Formula & System & Functional & Calculated largest E$_{g}$ near the Fermi energy [eV] & Calculated highest occupied to lowest unoccupied eigenvalue gap [eV] & measured \\
\hline
double perovskite ScBa$_{2}$SbO$_{6}$ & S-for-O substitution, site fraction 1/24 & r²SCAN+D3(BJ)-ATM & 3.502 & 3.502 & undoped ScBa2SbO6 (Fm-3m): band gap = 4.2 eV (powder, diffuse reflectance) \\